Calculated properties

1. SrPtCd2 (Cmcm): DFT (r2SCAN) volume 24.0 Å³/atom
2. Sb2As2Se5I2 (P2): r2SCAN+rVV10 formation energy -0.21 eV/atom
3. cubic NaRe2O6 (Fm-3m, #225): DFT (r2SCAN) formation energy -1.84 eV/atom
4. Zn3B7O13Cl (R3c): DFT (r2SCAN) electronic permittivity 3.10
5. K2RhP2 (Cmcm): r2SCAN+rVV10 highest plasma frequency 3.69 eV, ratio of the highest to the middle plasma frequency 3.9
6. orthorhombic Li3VO4 (Pmn21, #31): DD-r2SCANH computed band gap 7.57 eV; vs observed: optical gap 3.87 eV (single crystal, UV-visible transmission edge)
7. orthorhombic RbInH2 (Cmcm, #63): DFT (r2SCAN) formation energy -0.24 eV/atom
8. rhombohedral MoO3 (R3c, #161): DFT (r2SCAN) electronic permittivity by r2SCAN 5.23; vs observed: MoO3 (Pnma): electronic permittivity 5 (300 K, average over directions)
9. rhombohedral Na2Ge2AsP (R3m, #160): DFT (PBE) volume 23.5 Å³/atom
10. MnH3AsO6 (P63): DFT (r2SCAN) (remark: the magnetic order is undecided) largest atomic moment 2.41 μB, magnetisation 0.00 T, lead of parallel spins over the best other order 0.0 meV per magnetic atom
11. InGa5B2O12 (P21/m): DFT (r2SCAN) holes' distance to the next band at their edge 0.03 eV, electrons' least distance to the next band, among the states near their edge 1.95 eV, holes' least distance to the next band, among the states near their edge 0.02 eV, distance from the electrons' edge to the other spin's 0.00 eV, distance from the holes' edge to the other spin's 0.00 eV
12. Cs2SBr4 (P4/mmm): hybrid DFT (HSE06) computed band gap 2.81 eV